Calculated properties

* MgAl2S4 [Fd-3m]: LDA volume 18.5 Å³/atom; vs observed: MgAl2S4 (Pnma): volume 19.10 Å³/atom (diffraction)
* SnGeSb4Te8, sheet, +1.6% uniaxial strain in its plane, at right angles to a shortest lattice vector: PBE (remark: doubtful) electron affinity 5.01 eV
* Tb$_2$Ni$_5$Pb [Cmcm, no. 63]: PBE lattice constant a 4.100 Å, lattice constant b 15.20 Å, lattice constant c 8.829 Å
* InGaSbAs [R3m, no. 160]: AM05 density of states within about 0.2 eV of the Fermi level 0.055 states/eV per atom
* GaP [F-43m], on the lattice of InP: PBEsol bulk modulus 26 GPa; vs observed: unstrained GaP (zincblende, F-43m): bulk modulus 91 GPa
* PdCo$_2$ [P6$_3$/mmc, no. 194]: SevenNet-l3i5 (machine-learned potential) volume 13.1 Å³/atom
* LaFe$_2$Si$_2$ [I4/mmm, no. 139]: r²SCAN density of states within about 0.2 eV of the Fermi level 0.636 states/eV per atom
* CdPbSSe [R3m, no. 160], in the unit cell of MgPbSSe: SevenNet-0 (machine-learned potential) lowest optical phonon at the zone centre (negative if imaginary) 63.69 cm⁻¹